Simulation summary

Crystal  Symmetry  Case  Method  Remark  Result  expt.
ordered AlAs₀.₅Sb₀.₅  P3m1  -3% biaxial strain in the (0001) plane, other dimensions held  DFT-PBEsol  -  lowest optical phonon frequency at Γ (imaginary shown as negative) 45.57 cm⁻¹  -
tetragonal BiClO  -  -  DFT-PBEsol  -  calculated density 7.819 g cm⁻³; ⟨d_NN⟩ 2.558 angstrom; cell parameter a 3.880 angstrom; unit-cell edge length c 7.346 angstrom; mean bond length between the Bi site and its 4 nearest neighbours 2.315 angstrom  density 7.72 g/cm³ (bismoclite), a = 3.887, c = 7.354 Å (single crystal, single-crystal X-ray diffraction)
AlCoTiW  Pmmm  -  DFT-PBE  -  ΔE_f -0.1 eV atom⁻¹  -
Pt₂ScW  Amm2  -  DFT-PBEsol  -  D(E) averaged from about 0.2 eV below to about 0.2 eV above E_F 0.482 states/eV per atom; mean carrier speed at the Fermi energy 2.930 10⁵ m/s  -
As₄BIn₃  Amm2  -  DFT-PBEsol  -  calculated density 5.620 g cm⁻³; ⟨d_NN⟩ 2.361 angstrom; cell parameter a 4.064 angstrom; b 8.168 angstrom; unit-cell edge length c 11.66 angstrom; mean bond length between the In site and its 4 nearest neighbours 2.607 angstrom  -
wurtzite AlSb  P63mc  -  DFT-r2SCAN  -  elastic tensor component C13 25.81 GPa; elastic tensor component C33 119.2 GPa; elastic tensor component C44 25.75 GPa; Poisson's ratio from the Hill-averaged bulk and shear moduli 0.261; hardness (Vickers, empirical estimate) 4.802 GPa; v_L (polycrystal) 4.847 km s⁻¹  AlSb (F-43m): longitudinal speed of sound 4.91 km/s; AlSb (sphalerite, F-43m): microindentation hardness 400 kgf/mm², or 3.92 GPa (50 g load); AlSb (zincblende, F-43m): Poisson's ratio 0.33
tetragonal AsCuMn  -  +3% biaxial strain in the (001) plane, other dimensions held  DFT-PBE  doubtful  D(E) averaged from about 0.2 eV below to about 0.2 eV above E_F 0.288 states/eV per atom  -
Cd₅MgS₃Se₃  P3m1  -  HSE06@PBE  -  calculated minimum direct band gap 1.633 eV  -
Cr2O3S3  Cmm2  -  PBE+D3(BJ)  -  max. atomic spin moment m_s 1.494 Bohr magnetons  -
ordered SnHf₀.₅Zr₀.₅O₃  P4/mmm  -  revTPSS  -  calculated minimum direct band gap 1.685 eV  -
Ge2InSbTe5  P-3m1  -  DFT (LDA)  doubtful: it includes the strain energy of another functional's geometry  ΔE_f -0.1 eV atom⁻¹  -
Mn5CdTe  P4/mmm  -  MACE-MPA-0 (machine-learned potential)  -  Hill shear modulus 21.09 GPa; E_VRH 57.05 GPa; elastic tensor component C11 71.33 GPa; elastic tensor component C12 69.26 GPa; elastic tensor component C13 48.51 GPa; elastic tensor component C33 104.9 GPa  -
SnSi5  Imm2  -  GFN1-xTB (tight binding)  -  lowest optical phonon frequency at Γ (imaginary shown as negative) 74.25 cm⁻¹  -
ordered In₀.₅Al₀.₅P₀.₅As₀.₅  Pmm2  at 1.5 GPa  GW (G0W0 from LDA)  -  calculated energy gap 1.4 eV  -
C₃Hf₄Mo₃N₄  I4mm  -  DFT-PBE  -  ΔE_f -0.8 eV atom⁻¹  -
Si₈Ti₃W₃Zr₂  Pmm2  +1% uniaxial strain along [001]  DFT-PBE  -  maximum first-shell Si–neighbour separation r_max 3.127 angstrom  -
CrHO₂  Pm  -  DFT-PBEsol  -  net magnetic moment μ 0.0 μB per atom  -
MgCdS2O8  Amm2  -  SevenNet-l3i5 (machine-learned potential)  -  V/N 13 Å³/atom  -
Ga3AlSb4  P3m1  -  PET-OMAD-S (machine-learned potential)  -  lowest optical phonon frequency at Γ (imaginary shown as negative) 35.46 cm⁻¹  -
Ti3CrCN3  Cm  -3% uniaxial strain along [001]  DFT-r2SCAN  -  calculated energy gap 0.0 eV  -
CuOSSb  R3m  at 4 GPa  SevenNet-0 (machine-learned potential)  -  lowest optical phonon frequency at Γ (imaginary shown as negative) 54.56 cm⁻¹  -
HfTiO4  I-4m2  -  DFT-HSE06  -  calculated energy gap 3.7 eV  HfTiO4 (orthorhombic, Pbcn): optical gap 3.42 eV (nanostructure, nanocrystalline sputtered film, allowed indirect transition, optical transmission)
CLi₄SSr  P6̄m2  -  SevenNet-l3i5 (machine-learned potential)  -  ΔE_f -0.2 eV atom⁻¹  -
CdCuMg₂  Fm3̄m  -  DFT-PBEsol  -  lowest optical phonon frequency at Γ (imaginary shown as negative) 81.82 cm⁻¹  -